Simulation summary

BiAsSe2Te, free-standing 2D crystal, parallel-stacked bilayer, Te on top of Bi / r2SCAN meta-GGA / calculated energy band gap: 0.63 eV
MnCoP4 in P2/m / DFT-LDA (remark: doubtful: it includes the strain energy of another functional's geometry) / ΔEf: -0.65 eV/atom
HgZnSiS4 in I-4 / PBE+D3(BJ)+U / average electron effective mass: 0.26 m0
monoclinic YHO2 / MACE-MPA-0 (machine-learned potential) / atomic volume: 11.4 Å3/atom
Sn2Ge2SeSTe2 in Pm, 2/2 superlattice / rev-vdW-DF2 / D_calc: 5.628 g/cm^3 / average distance from each atom to its closest neighbor: 2.682 angstrom / cell parameter a: 4.776 angstrom / b-axis length: 4.092 angstrom / lattice parameter c: 22.61 angstrom / cell angle beta (conventional cell): 90.03 deg
GaSe, free-standing 2D crystal, bilayer, parallel stacking, Se over Se / DFT-LDA / ionisation energy: 5.58 eV
Zn4TeSSe2 in P3m1, 1/1 superlattice / Stillinger-Weber (force field) / shear modulus (VRH average): 36.13 GPa / VRH Young's modulus: 95.35 GPa / C11: 151.7 GPa / C12: 73.28 GPa / C13: 55.54 GPa / C33: 128.0 GPa
BiSbSTe2, sheet, two layers, parallel, Te over Te / HSE06 hybrid DFT (remark: doubtful) / ionisation energy: 6.35 eV
InTe, free-standing 2D crystal, parallel-stacked bilayer with Te in the hollow position / DFT-LDA (remark: doubtful) / conduction band minimum below the vacuum level: 4.02 eV
PdGe in P6_3/mmc / PET-MAD-S 1.6 (machine-learned potential) / ΔEf: -0.34 eV/atom
Al3Ga3Sb2As4 in Pc, 2/2 superlattice / DFT (PBE) / mean Ga–neighbor distance (4 nearest neighbors): 2.563 angstrom / mean Al–neighbor distance (4 nearest neighbors): 2.558 angstrom
SnGeSi4 in Pmma, 2 + 2 superlattice / PET-OMat-S (machine-learned potential) / bulk modulus K: 70 GPa
Al2B2N2AsP in P3m1, 1 + 1 superlattice / MACE-MPA-0 (machine-learned potential) / shear modulus (VRH average): 72.41 GPa / VRH Young's modulus: 183.0 GPa / C11: 232.3 GPa / C12: 86.71 GPa / C13: 61.99 GPa / C33: 273.9 GPa
SnSb2Se2Te2, free-standing 2D crystal, bilayer, parallel stacking, Te over Te / PBE+D3(BJ) / cell parameter a: 4.166 angstrom / average distance from each atom to its closest neighbor: 2.923 angstrom / out-of-plane distance between the outermost atoms: 24.96 angstrom / interlayer separation d (center to center): 14.35 angstrom
Ni2GeSi in Pmc21 / r2SCAN meta-GGA / DOS near EF (about ±0.4 eV): 0.280 states/eV per atom
MgZnO2 in P-4m2 / PBE0@PBE / calculated energy band gap: 4.48 eV [experiment: MgZnO2 (alloy, P63mc): band gap = 4.5 eV (film)]
SnPbSTe in Pm, 3/3 superlattice / DFT (PBE) / atomic volume: 32.3 Å3/atom
Nb2Mo3W3 in R-3m, 1 + 1 superlattice / DFT (PBE) / DOS near EF (about ±0.4 eV): 0.484 states/eV per atom
Ti4Al2CN in P-3m1, 1/1 superlattice / r2SCAN meta-GGA / calculated energy band gap: 0.00 eV
TaTiNb2Re4 in P2/m, 1/1 superlattice / DFT-LDA / DOS near EF (about ±0.4 eV): 0.576 states/eV per atom
ordered PdSi0.5Ge0.5 in P2_1/c, 2/2 superlattice / r²SCAN+rVV10 / DOS near EF (about ±0.4 eV): 0.297 states/eV per atom
InGaO2, sheet, two layers, turned 180°, O over a hollow / HSE03 (remark: doubtful: differences from other cells or methods may come from unequal k-meshes, smearings or other settings) / conduction band minimum below the vacuum level: 7.38 eV
GeBi2Te4, sheet / DFT-LDA / conduction band minimum below the vacuum level: 4.48 eV
Zr2HfTaGe4 in Pmmm, 1/1 superlattice / DFT (PBE) / D_calc: 9.274 g/cm^3 / average distance from each atom to its closest neighbor: 2.727 angstrom / cell parameter a: 3.897 angstrom / b-axis length: 4.980 angstrom / lattice parameter c: 7.679 angstrom / mean Ta–neighbor distance (4 nearest neighbors): 2.708 angstrom
Y2TaNbO8 in P1, 2/2 superlattice / PW91 / reciprocal of the direction-averaged inverse hole effective mass: 1.918 m0
Al4SbAsBi2 in P-4m2, 1/1 superlattice / WC / reciprocal of the direction-averaged inverse hole effective mass: 0.083 m0
TaVCo6 in Cmme, 2/2 superlattice / DFT (PBEsol) / D_calc: 10.86 g/cm^3 / average distance from each atom to its closest neighbor: 2.445 angstrom / cell parameter a: 5.008 angstrom / b-axis length: 7.144 angstrom / lattice parameter c: 10.01 angstrom / mean V–neighbor distance (12 nearest neighbors): 2.486 angstrom
bcc Fe / RPBE / DOS near EF (about ±0.4 eV): 0.896 states/eV per atom / spin polarisation near the Fermi level: 37.86 % / largest local spin magnetic moment μ_spin: 2.148 Bohr magnetons [experiment: ordered moment = 2.2 μB (bcc, for Fe, 0 K, neutron diffraction)]
Co2Ni2Si3Ge in P1, 2/2 superlattice / SevenNet-l3i5 (machine-learned potential) (remark: doubtful: it relaxed to a cell whose proportions differ from the given one's by over 8%) / ΔEf: -0.47 eV/atom
Bi2Te3, free-standing 2D crystal, parallel-stacked bilayer, Te on top of Bi / HSE06@PBE / calculated energy band gap: 1.01 eV
In4AsPSb2 in P-42m, 1/1 superlattice / PET-MAD-S 1.6 (machine-learned potential) / bulk modulus K: 51 GPa
WSeTe, free-standing 2D crystal, parallel-stacked bilayer, Se on top of W / rev-vdW-DF2 / cell parameter a: 3.419 angstrom / average distance from each atom to its closest neighbor: 2.615 angstrom / out-of-plane distance between the outermost atoms: 10.31 angstrom / interlayer separation d (center to center): 6.797 angstrom